DFT results

[r²SCAN+rVV10] laurionite-type SrOHI: hole self-trapping energy = 0.55 eV, depth of the self-trapped hole's level = 1.60 eV
[HSE06] CuGa5Se8 (space group P-42m): computed band gap = 1.54 eV
[r²SCAN+rVV10] Pt2PdCs2S4 (space group Fddd): magnetic moment = 0.00 μB/atom
[r²SCAN+D4] BSe (space group R-3m): formation energy = -0.23 eV/atom
[r2SCAN] CaLu2S4 (space group Imma): magnetic moment = 0.00 μB/atom
[r2SCAN] DyZrGa6 (space group Fm-3m): volume = 18.0 Å³/atom
[r2SCAN] Re2SiB (space group Cmcm): magnetic moment = 0.00 μB/atom
[HSE06] LiRhF4 (space group P21/c): magnetic moment = 0.00 μB/atom
[r²SCAN+rVV10] Hf2Se (space group P-3m1): density = 11.63 g/cm³, energy above competing phases = 70 meV/atom, cohesive energy = 6.24 eV/atom, states at Fermi level = 0.28 per eV per atom
[r2SCAN] BaSm2PdO5 (space group P4/mbm) (remark: 4f moments left out): magnetic moment = 0.00 μB/atom
[optB86b-vdW] TaPbF9 (space group C2/c): energy above competing phases = 31 meV/atom
[r²SCAN+rVV10] RuRa2H6 (space group P63mc): density = 7.04 g/cm³, energy above competing phases = 32 meV/atom, cohesive energy = 3.24 eV/atom
[PBE surface energies in the Wulff construction] crystalline IrAl (B2) at Al-richness level 0.05: share of the leading facets = 99.9 %
[r²SCAN+rVV10] L12 Al3Sc, (110) surface: surface energy = 1.73 J/m2
[PBEsol] Si: the Si(001) surface with 1 B, 1 Cl and 2 Si added, structure 00817b: energy from the start = 0.29 eV
[r²SCAN+rVV10, against HSE06's band edges] Li3AlS3 (space group C2/c), P on S's site: defect's donor level, below the conduction-band bottom = 4.42 eV, dopant acceptor level above the valence-band top = 1.73 eV, defect's deepest level, from the nearer band edge = 1.73 eV
[r²SCAN+rVV10] MgCsF3 (space group R-3m): density = 4.23 g/cm³, energy above competing phases = 83 meV/atom, cohesive energy = 4.52 eV/atom
[r2SCAN] Eu2O2I (space group P-3m1): density = 7.02 g/cm³, cohesive energy = 5.15 eV/atom, states at Fermi level = 1.75 per eV per atom
[r²SCAN+rVV10] ZnRa2N2 (space group I4/mmm): formation energy = -0.50 eV/atom
[r2SCAN] LuNaO2 (space group P63/mmc): binding energy of a hydrogen-like donor = 43.96 meV, orbital radius of a hydrogen-like donor = 12.2 Å, static permittivity that screens a point charge = 13.3
[PBE] antiperovskite Ca3SnO (space group Pm-3m): formation energy = -1.62 eV/atom
[RPBE] Ru3DyB2 (space group P6/mmm), (10-10) surface: adsorption energy of N by RPBE = -1.29 eV
[an optimally tuned hybrid] Ca3O2(OH)2 (space group R-3m): computed band gap = 7.17 eV
[r2SCAN] ZnMgF4 (space group Cmmm): volume = 11.2 Å³/atom
[r2SCAN] Pd5SbP (space group P4/mmm): volume = 15.8 Å³/atom
[r2SCAN] Si2ON2 (space group Cmc21): volume = 11.9 Å³/atom [experiment: volume 11.81 Å³/atom (diffraction)]
[r2SCAN] GaNaO2 (space group R-3m): density = 5.08 g/cm³, energy above competing phases = 16 meV/atom, cohesive energy = 4.44 eV/atom [experiment: GaNaO2 (β-NaFeO2 type, Pna21): density 3.91 g/cm³]
[HSE (25% exact exchange in Si, 33% in Ge) defect energies in mass action] Ga-doped Ge with a doping level of 10^20.05 cm⁻³ and a growth temperature of 700 °C: log10 of the holes per cm³ = 20.05, log10 of the solubility per cm³ = 20.56
[r²SCAN+rVV10] Ca3SrO4 (space group Cmmm): magnetic moment = 0.00 μB/atom
[r²SCAN] zinc-doped GaSb with a dopant concentration of 10^19.51 cm⁻³, annealed at 400 °C after growth at 400 °C, an anion share of 0.8 and a hydrogen partial pressure of 10^−1 bar: log10 of the holes per cm³ = 19.51, acceptor level = 0.0106 eV, log10 of the solubility per cm³ = 20.63, supersaturation = -0.566 eV
[PBEsol] BeWO4 (space group F-43m): magnetic moment = 0.00 μB/atom
[r2SCAN] DyCoGa5 (space group P4/mmm): volume = 16.8 Å³/atom